Calculations on a neutral La vacancy in LaIrIn5 (P4/mmm) (28-atom cell, from the pure elements) with PET-MAD-S 1.6 (machine-learned potential) yield a formation enthalpy of 3.00 eV. Calculations on a free-standing 2D crystal of Hf$_{3}$Se$_{2}$S$_{4}$ with DFT (PBEsol) yield an electron affinity of 5.13 eV. Calculations on HgZn$_{3}$Cd$_{2}$Mg$_{2}$Te$_{8}$ (Cm) with DFT (r2SCAN) yield a ρ of 5.437 g/cc, a mean nearest-neighbour distance of 2.706 angstrom, a lattice constant a of 12.79 angstrom, a length of lattice vector b of 8.992 angstrom, a unit-cell parameter c of 8.984 angstrom and a conventional unit cell angle β of 90.04 °. Calculations on a neutral silicon vacancy (V$_{Si}$) in CsCl-type ruthenium monosilicide (Pm$\bar{3}$m) (32-atom cell, Si-rich) with DFT (PBEsol) yield a formation enthalpy of 1.61 eV. Calculations on a (100) slab of Al$_{6}$CuRu$_{2}$ (C2/m) (4.2 Å film) with WC yield a work function Φ of 3.41 eV. Calculations on a neutral germanium vacancy (V$_{Ge}$) (site 6 of 6) in Ge$_{3}$Si (P$\bar{1}$) (32-atom cell, Ge-rich) with DFT (PBEsol) (remark: doubtful: it includes the strain energy of another functional's geometry) yield a formation enthalpy of 2.70 eV. Calculations on Al$_{3}$Cu (P4/mmm) with EAM (force field) yield a mean atomic volume of 15.5 Å3/atom. With DFT (PBEsol), we obtain for a magnesium substitutional on manganese (Mg$_{Mn}$) in C38-type manganese aluminum germanide (12.5% Mg) a lattice constant a of 3.892 angstrom, a unit-cell parameter c of 5.893 angstrom, an average nearest-neighbor distance at the 12-coordinate dopant site of 2.690 angstrom and an atomic volume change ΔΩ/Ω$_{0}$ of 2.758 %. As measured, CaO (Fm-3m) has a mean surface energy of 1.31 J/m² (296 K, total surface energy, heat of solution). Calculations on the (001) surface of rock-salt CaO (Fm-3m) (14.3 Å film) with SevenNet-0 (machine-learned potential) yield an E$_{surf}$ of 0.60 J m⁻². With BLYP, we obtain for ZrHfSr$_{2}$S$_{4}$O$_{2}$ (C2/m) (remark: doubtful) a hole eff. mass (directional harmonic avg.) of 0.820 m0. In experiments on Ge (Fd-3m), the vacancy formation energy is 192.9 kJ/mol, or 1.999 eV. Calculations on a neutral Ge vacancy in simple cubic Ge (Pm-3m) (32-atom cell, from the pure elements) with GFN1-xTB (tight binding) yield a formation enthalpy of 0.00 eV. With WC, we obtain for a (11$\bar{2}$0) slab of Sn$_{2}$SbCl (R$\bar{3}$m) (4.5 Å film) a valence band maximum below the vacuum level of 4.31 eV. With DFT (r2SCAN), we obtain for SnSiO$_{4}$ (Cmmm) a mean atomic volume of 9.8 Å3/atom. With DFT (PBE), we obtain for BaSrMgWO6 (F-43m) an arithmetic mean of the Voigt and Reuss shear moduli of 76.67 GPa and an isotropic Young's modulus in the Voigt–Reuss–Hill (VRH) scheme of 191.3 GPa. With DFT (PBE), we obtain for a (110) slab of Pt$_{2}$FeMo (P4/mmm) (3.8 Å film) an electronic density of states near the Fermi level (within about 0.2 eV) of 0.847 states/eV per atom and a largest local spin magnetic moment μ$_{spin}$ of 3.094 Bohr magnetons. Calculations on Ca substituting for Sr in SrAg2Ga (R-3m) (12.5% Ca) with DFT (PBEsol) yield an electronic density of states near the Fermi level (within about 0.4 eV) of 0.470 states/eV per atom. As measured, MoO3 (Pnma) has an ionisation energy of 9.5 eV. With rev-vdW-DF2, we obtain for a free-standing 2D crystal of molybdic anhydride-II (P2$_{1}$/m) (2 layers) a valence band maximum below the vacuum level of 8.68 eV. With DFT (PBE), we obtain for Ag4In3Sn (Pmm2) a mean atomic volume of 22.1 Å3/atom. Calculations on Y$_{3}$As$_{2}$P (Immm) with MACE-MPA-0 (machine-learned potential) yield an arithmetic mean of the Voigt and Reuss shear moduli of 53.03 GPa, an isotropic Young's modulus in the Voigt–Reuss–Hill (VRH) scheme of 130.4 GPa, a highest phonon frequency at q = 0 for the cell used in the calculation of 254.1 cm-1, a formation energy referenced to the Fm$\bar{3}$m phases of YAs and YP of 4.524 meV atom⁻¹, a Poisson's ratio (Hill) of 0.230 and a longitudinal sound velocity v$_{l}$ (polycrystalline) of 5.435 km/s. As measured, WP2 (C2/m) has a = 8.49, b = 3.162, c = 7.456 Å (alpha, monoclinic OsGe2-type, single crystal, single-crystal X-ray diffraction, on the paper's own axes) and a density of 9.3 g/cm³ (α). Calculations on α-tungsten diphosphide with DFT (PBE) yield a lattice constant a of 8.526 angstrom, a length of lattice vector b of 3.190 angstrom, a unit-cell parameter c of 7.508 angstrom, a ρ of 9.162 g/cc, a mean nearest-neighbour distance of 2.396 angstrom and a conventional unit cell angle β of 119.2 °. Calculations on Sb substituting for W in WTaSe3Te (P3m1) (1 in 4) with optB88-vdW yield an electronic density of states near the Fermi level (within about 0.4 eV) of 0.589 states/eV per atom. With r2SCAN+D3(BJ), we obtain for an iodine substitutional on tellurium (I$_{Te}$) (3-fold site) in rhombohedral diantimony tritelluride (1 in 21) (remark: doubtful) an energy of substitution of -0.04 eV. Calculations on SnZrBa$_{2}$O$_{6}$ (P4/mmm) with rigid-ion Morse (force field) yield a mean atomic volume of 14.4 Å3/atom. Calculations on a neutral interstitial fluorine atom (F$_{i}$) in Sn$_{3}$GeO$_{8}$ (Pmmm) (24-atom cell) with DFT (PBEsol) yield a greatest distance moved by any host atom of 0.877 angstrom. With DFT (PBE), we obtain for RuTaZr$_{2}$O$_{8}$ (Imm2) a net spin moment of 0.08 μB per atom. Calculations on a (001) slab of cobalt monoboride (Pnma) (5.8 Å film) with DFT (PBE) yield a work function Φ of 5.03 eV. In experiments on undoped RuSi0.5Ge0.5 (alloy, P213), the band gap is 0.2 eV (electrical transport). Calculations on a manganese substitutional on ruthenium (Mn$_{Ru}$) (next to 3 Ge, 6 Ru and 4 Si) in Ru$_{2}$GeSi (P2$_{1}$) (1 in 16) with HSEsol yield a calculated maximum gap around the Fermi energy of 0.374 eV and a calculated HOMO-LUMO energy gap ΔE$_{HL}$ of 0.374 eV. With DFT-LDA, we obtain for Al$_{3}$Hf$_{2}$ (Fdd2) an electronic density of states near the Fermi level (within about 0.2 eV) of 0.527 states/eV per atom. With DFT (PBE), we obtain for a (010) slab of SnGeO$_{4}$ (Cmmm) (13.3 Å film) a valence band maximum below the vacuum level of 7.43 eV. With DFT (r2SCAN), we obtain for TiZrHfGeO$_{8}$ (I$\bar{4}$) a formation energy of -3.18 eV atom⁻¹. Calculations on a neutral indium-on-gallium antisite (In$_{Ga}$) (6-fold site) in AlGa$_{2}$InO$_{6}$ (Cm) (30-atom cell, from the pure elements) with DFT (PBE) yield a formation enthalpy of 0.55 eV. With hybrid DFT (HSE06), we obtain for a neutral S interstitial in Li2S (Immm) (under +3.6% of biaxial strain in the (110) plane, 24-atom cell) a calculated maximum gap around the Fermi energy of 3.119 eV and a calculated HOMO-LUMO energy gap ΔE$_{HL}$ of 3.119 eV.